formula	space group	system	method	valence band maximum below the vacuum level [eV]	measured
MgSbS₃	-	ultrathin sheet	PBE+D3	6.4	-
Y2Se3	R-3m	sheet, 1 layer	HSE03	7.2	-
cadmium telluride (CdTe)	-	(110) facet, film 6.9 angstroms in thickness	PBEsol	5.2	ionisation energy 5.8 eV ((110) face)
Sc₄InN₅(010) surface	Immm, orthorhombic	film 9.1 angstroms in thickness	rev-vdW-DF2	4.2	-